Measurements on GdRh3B (Pm-3m) find a saturation moment per atom of 1.374 μB (cubic perovskite, ceramic, 2 K, isothermal magnetisation). We ran LDA on GdRh3B in Pm-3m, cubic and found that its net spin moment is 1.40 μB per atom.
We ran WC on PtPd4CoSi3 in Pm, monoclinic and found that its net spin moment is 0.09 μB per atom.